According to MACE-MPA-0 (machine-learned potential), tetragonal HfGeSi4P8 (space group I-4, tetragonal) has a cell volume per atom of 19.2 Å³ per atom.

At the HSE06@PBE level, hexagonal ordered Sn1.5Ge1.5N4 (space group P-6, hexagonal) (under biaxial strain of +1% in the (0001) plane) shows a theoretical minimum direct band gap of 1.595 eV.

At the r2SCAN level, tetragonal VRuBi2O6 (space group P4/mmm, tetragonal) (P = 12 GPa) (remark: doubtful) shows a near-Fermi-level density of states (DOS, window half-width ≈ 0.2 eV) of 0.484 states/eV per atom, a spin polarization ratio near the Fermi energy of 82.52 % and a largest single-site spin moment (m_max) of 1.091 Bohr magnetons.

At the revPBE level, L12 Cu3Pd (-4.5% biaxial strain in (001), no Poisson relaxation) shows a near-Fermi-level density of states (DOS, window half-width ≈ 0.2 eV) of 0.339 states/eV per atom and an average Fermi velocity of 7.491 10⁵ m/s.

At the LDA level, monoclinic ordered Ga0.5Al0.5N (space group Cm, monoclinic) shows a lattice parameter along the a axis of 16.20 angstrom, a cell length b of 3.120 angstrom, a c of 5.050 angstrom, a ρ of 4.868 g/cm3, a nearest-neighbor distance averaged over all atoms of 1.891 angstrom and a lattice angle β of the conventional cell of 90.00 degrees.

According to HSE03, rhombohedral TiFe2PbO6 (space group R3, rhombohedral) has a magnetic moment of 0.00 μ_B/atom.

According to PET-OMat-S (machine-learned potential), tetragonal FeNi (space group P4/nmm, tetragonal) has a cell volume per atom of 11.2 Å³ per atom. As measured, FeNi (P4/mmm) has a volume of 11.49 Å³/atom (diffraction).

At the PBEsol level, orthorhombic antimony(V) selenide (space group Fdd2, orthorhombic) shows a ρ of 5.083 g/cm3, a nearest-neighbor distance averaged over all atoms of 2.464 angstrom, a lattice parameter along the a axis of 10.30 angstrom, a cell length b of 23.21 angstrom, a c of 6.980 angstrom and a mean distance between the antimony site and the 4 closest atoms of 2.779 angstrom.

According to PBE0@PBE, a sheet of InSbSe2Te has a theoretical band gap of 1.66 eV.

According to GFN1-xTB (tight binding), trigonal ordered WS0.75Se1.25 (space group P3m1, trigonal) (under biaxial strain of -1.5% in the (0001) plane) has a cell volume per atom of 17.6 Å³ per atom.

According to PBEsol, ScRuP (space group P-62m) has a cell volume per atom of 14.6 Å³ per atom.

According to PBEsol, orthorhombic Re3V (space group Cmmm, orthorhombic) has an E_f of 0.03 eV atom⁻¹.

According to LDA, cubic Cu3S4 (space group Fd-3m, cubic) (remark: doubtful: it includes the strain energy of another functional's geometry) has an E_f of -0.18 eV atom⁻¹.

At the GFN1-xTB (tight binding) level, rhombohedral VTiC2 (space group R-3m, rhombohedral) (under biaxial strain of +2% in the (11-20) plane) shows an elastic strain energy of 9.601 meV per atom and an average of the two in-plane principal stresses (tension taken as positive) of 8.132 GPa.

According to LDA, a sheet of MoSeTe (ε_biax = +1.2% in plane) (remark: doubtful) has an electron affinity of 4.53 eV.

According to SevenNet-l3i5 (machine-learned potential), trigonal ordered Cd0.5Zn0.5O (space group P3m1, trigonal) (uniaxial ε_[0001] = -3%, ε⊥ = 0) has an elastic strain energy of 7.445 meV per atom and a tension-positive uniaxial stress of -5.432 GPa.

According to PBE, CaF2-type nickel disilicide (ε_[111] = -1%, uniaxial) has a minimum optical phonon frequency ω_min at the Γ point (imaginary modes negative) of 296.1 cm^-1.

At the SevenNet-l3i5+D3(BJ) (machine-learned potential) level, orthorhombic ordered Cd0.5Zn0.5Se0.5Te0.5 (space group Pmm2, orthorhombic) (under biaxial strain of -0.8% in the (100) plane) shows a cell volume per atom of 28.1 Å³ per atom.

According to PW91, orthorhombic TiGeO4 (space group Pmmm, orthorhombic) (ε_[100] = +2%, uniaxial) has an orientationally averaged effective hole mass (harmonic average) of 1.694 m_0.

At the MS2 level, chalcopyrite ZnSiAs2 (space group I-42d) shows a cell volume per atom of 21.3 Å³ per atom.

At the LDA level, Mg7ZnO8 (space group P2/m) shows a theoretical minimum direct band gap of 3.914 eV.

At the rev-vdW-DF2 level, trigonal CuGe2SnO5 (space group P3m1, trigonal) (ε_[1-100] = +1.5%, uniaxial) shows a cell volume per atom of 14.8 Å³ per atom.

At the PBE level, marcasite FeS2 (space group Pnnm) (+1% biaxial strain in the (001) plane) shows a lattice parameter along the a axis of 4.481 angstrom, a cell length b of 5.465 angstrom, a c of 3.374 angstrom, a ρ of 4.822 g/cm3, a nearest-neighbor distance averaged over all atoms of 2.248 angstrom and a minimum first-shell coordination distance d_min of S of 2.248 angstrom. When FeS2 (Pnnm) is measured, a = 4.445, b = 5.425, c = 3.386 Å (diffraction, on the paper's own axes). When unstrained FeS2 (marcasite, Pnnm) is measured, the density is 4.89 g/cm³ (specific gravity).

According to LDA, Cs2RbTaO8 (space group I-42m) (+3% biaxial strain in the (001) plane, other dimensions held) has an effective mass of electrons of 1.12 m_0.

According to PET-MAD-S 1.6+D3(BJ) (machine-learned potential), Sn3S5Se (space group P3m1) (-0.75% biaxial strain in the (0001) plane) has a cell volume per atom of 23.1 Å³ per atom.

At the PBE level, tetragonal Cu2Mg (space group I4/mmm, tetragonal) shows an E_f of -0.06 eV atom⁻¹. In experiments on Cu2Mg (Fd-3m), the formation enthalpy is -33.55 kJ/mol, or -0.1159 eV/atom (298 K).

At the SCAN level, simple cubic tin shows a near-Fermi-level density of states (DOS, window half-width ≈ 0.2 eV) of 0.548 states/eV per atom and an average Fermi velocity of 13.69 10⁵ m/s.

At the LDA level, hexagonal indium(III) antimonide (space group P-6m2, hexagonal) shows a near-Fermi-level density of states (DOS, window half-width ≈ 0.2 eV) of 0.498 states/eV per atom.

At the r2SCAN level, Ti2N2O (space group Cmc21) shows an effective mass of electrons of 0.91 m_0.

At the GW (G0W0@PBE) level, monoclinic ordered GaP0.5As0.5 (space group Cm, monoclinic) shows a theoretical minimum direct band gap of 1.634 eV. Measurements on GaP0.5As0.5 (alloy, F-43m) find a smallest direct gap of 2.04 eV (polycrystal, 1e+17 carriers per cm³, 300 K, electroreflectance).

At the LDA level, monoclinic Mo2NbTi (space group C2/m, monoclinic) (remark: without LO-TO splitting) shows a maximum zone-center phonon frequency (no LO-TO splitting) of 268 cm^-1.

According to PBEsol, a sheet of BiSbSe3 (ε_biax = +4% in plane) has a minimum optical phonon frequency ω_min at the Γ point (imaginary modes negative) of 43.87 cm^-1.